DFT results

Formula; Symmetry; System; Functional; Calculated Eg (direct) [eV]; experiment
Cd2SSe; P3m1; +1.5% uniaxial strain along [0001], other dimensions held; HSE06@PBE; 1.401; -
LaAlO3 (lanthanum aluminum oxide); I4/mcm; -3% uniaxial strain parallel to [001]; DFT (PBE); 3.883; unstrained LaAlO3 (R-3c): band gap 5.6 eV (single crystal, optical measurement)
InSc2AlN4; P2/m; -; DFT (r2SCAN); 1.895; -
wurtzite ZnTe; -; -; PBE0@PBE; 2.661; ZnTe (P63mc): band gap 2.3 eV (nanostructure, micro-photoluminescence of single nanowires at room temperature)
BiLiSeTe; Pmn21; +1% uniaxial strain parallel to [001]; optB88-vdW; 1.065; -
ordered In0.75Al0.25N; Pc; -; HSE03; 1.288; -
TiZr2O6; P-3m1; -; HSEsol; 3.559; -
NaLiBi2O6 (sodium lithium bismuth oxide); R3; using the NaLiNb2O6 cell parameters; DFT (PBEsol); 1.055; -